Simulation summary

compound  symmetry  system  method  volume [Å^3/atom]  lab value
VWCN  P3m1  -  PET-MAD-S 1.6 (machine-learned potential)  9.7  -
In₂AlN₂As  P3m1  +2% (0001) biaxial strain  DFT (r2SCAN)  18.0  -
Li₂SrGeSe₄  I4̄2m  -  DFT (PBEsol)  23.6  -
CuZn₂AlTe₄  Aem2  -  DFT (r2SCAN)  28.0  -
Ta5Al  C2/m  -  HISS  17.8  -
fcc krypton  -  -  PET-OMat-S+D3(BJ) (machine-learned potential)  51.9  -
La₃In₂Ge₄  C2/m  -  DFT (PBEsol)  24.4  -
Zr₂Ru₃PtSi₂Ge  Amm2  -  HSEsol  14.9  -
Sc₄P₃S  Cmmm  -  BEEF-vdW  18.6  -
Sr2CuZn2Sb3  P63/mmc  at 0.5 GPa  MACE-MPA-0+D3(BJ) (machine-learned potential)  25.6  -
InBP₂  P3m1  -1.5% (0001) biaxial strain  DFT (PBEsol)  17.3  -
SrCu₂O₃  Pmmn  ε_[001] = -2%, uniaxial  BLYP  14.2  -
Sr₂MgPd₄Sb₃  P4̄m2  +1.2% (100) biaxial strain  PET-MAD-S 1.6 (machine-learned potential)  23.1  -
Ni2Au3CuSn6  P-31c  at 12 GPa  DFT (r2SCAN)  18.1  -
L12 NbIr₃  -  -  PET-OMat-S (machine-learned potential)  15.2  volume = 14.72 Å³/atom (diffraction)
Pd₂Ni  I4/mmm  FM spin arrangement  DFT (PBEsol)  13.3  -